First-principles data

Within PBE, rock-salt ScN (space group Fm-3m) (-2% biaxial strain in the (001) plane) (remark: without LO-TO splitting) is found to have a highest optical phonon frequency at Γ of 342 1/cm. In experiments on ScN (Fm-3m), the highest zone-centre phonon is 340.7 cm⁻¹ (film, spectroscopic ellipsometry). ordered AlP0.375As0.625 (space group Pm, #6) (ε_[001] = -2.4%, uniaxial) was studied in PBEsol (remark: without LO-TO splitting), where its highest optical phonon frequency at Γ equals 445 1/cm. GaSb (gallium antimonide) was studied in PET-MAD-S 1.6+D3(BJ) (machine-learned potential) (remark: without LO-TO splitting), where its highest optical phonon frequency at Γ equals 227 1/cm. As measured, it has a highest zone-centre phonon of 226 cm⁻¹ (by Raman scattering, on a bulk sample). ordered Mg0.5Cd0.5Te (space group P3m1, #156) was studied in PBE (remark: without LO-TO splitting), where its highest optical phonon frequency at Γ equals 236 1/cm. ordered In0.5Al0.5P0.5Sb0.5 (space group Pmm2, #25) (+1% isotropic strain within the (001) plane) was studied in revPBE+D3(BJ) (remark: without LO-TO splitting), where its highest optical phonon frequency at Γ equals 379 1/cm. Within PBEsol+SOC, a two-dimensional crystal of PtSe2 (platinum diselenide) (uniaxial strain of +1% in the sheet plane, transverse to the shortest primitive vector) (remark: without LO-TO splitting) is found to have a highest optical phonon frequency at Γ of 231 1/cm. NiAs-type RhBi was studied in AM05 (remark: doubtful: differences from other cells or methods may come from unequal k-meshes, smearings or other settings; without LO-TO splitting), where its highest optical phonon frequency at Γ equals 205 1/cm. Within PET-OMat-S (machine-learned potential), CuPdNiIn (space group F-43m, #216) (remark: without LO-TO splitting) is found to have a highest optical phonon frequency at Γ of 197 1/cm. Mn2SSe (space group P-6m2) was studied in PBEsol (remark: without LO-TO splitting), where its highest optical phonon frequency at Γ equals 276 1/cm. WNi (space group R-3m, #166) was studied in SevenNet-l3i5 (machine-learned potential) (remark: without LO-TO splitting), where its highest optical phonon frequency at Γ equals 252 1/cm. B7P3Sb4 (space group R3m, #160) was studied in PET-MAD-S 1.6+D3(BJ) (machine-learned potential) (remark: without LO-TO splitting), where its highest optical phonon frequency at Γ equals 790 1/cm. SrTiO3 (strontium titanate) (space group P4mm, #99) was studied in MACE-MPA-0 (machine-learned potential) (remark: without LO-TO splitting), where its highest optical phonon frequency at Γ equals 548 1/cm. In experiments on SrTiO3 (cubic perovskite, Pm-3m), the highest zone-centre phonon is 546 cm⁻¹ (earlier experimental reports). Mg2LaCo9 (space group R-3m, #166) was studied in PET-OMat-S (machine-learned potential) (remark: without LO-TO splitting), where its highest optical phonon frequency at Γ equals 291 1/cm. ordered Sn0.125Si0.875 (space group R3, #146) was studied in RPBE (remark: without LO-TO splitting), where its highest optical phonon frequency at Γ equals 462 1/cm. RuNiAl2 (space group P4/mmm) (-1.5% uniaxial strain along [100]) was studied in PBEsol (remark: without LO-TO splitting), where its highest optical phonon frequency at Γ equals 384 1/cm. Within MACE-MPA-0 (machine-learned potential), ordered Sr0.5Ca0.5SnO3 (space group Fm-3m, #225) (remark: without LO-TO splitting) is found to have a highest optical phonon frequency at Γ of 799 1/cm.